## Si6GeC5 [P31m, No. 157], boron-on-carbon substitution (site 1 of 2), 1 in 15
DFT-LDA results
calculated widest gap near the Fermi level: 1.067 eV
calculated gap between filled and empty levels: 0.000 eV

## Zn4CdS4Te [R3m, No. 160], (010) face, 8.0 Å film
DFT (PBEsol) results
calculated band gap: 1.9 eV

## Ba5P4 [Pnma, No. 62], (001) face, 8.4 Å film
DFT (PBE) results
calculated band gap: 0.8 eV

## BaSiN2 [Cmce]
DFT (PBE) results
volume: 16 Å³/atom
lab value: volume = 15.09 Å³/atom (150 K, diffraction)

## ReMoNbS6 [Cm, No. 8]
DFT-LDA results
calculated smallest direct gap: 1.020 eV

## SnPbTe2 [R-3m, No. 166], (11-20) face, 9.0 Å film
DFT (PBE) results
electron affinity: 3.9 eV

## Hf3ZrSe8 [P-3m1], neutral Hf vacancy (site 2 of 2), 36-atom cell, from the pure elements
PBE+D3(BJ) results
formation energy: 7.3 eV

## ZnK4PAs [R3m, No. 160]
DFT (PBEsol) results
remark: doubtful
static dielectric constant: 9